* GaS in R3m, on the lattice of GaSe: HSE06@PBE calculated lowest direct band-gap energy E_dir 1.523 eV [lab value: unstrained GaS (P63/mmc): smallest direct gap 2.92 eV (modulated reflectance at room temperature)]
* HgO3Pb in R32, rhombohedral, biaxially strained by +2% in the (0001) plane: PBEsol elastic strain energy 7.534 meV atom⁻¹, average of the two in-plane principal stresses (tension taken as positive) 4.030 GPa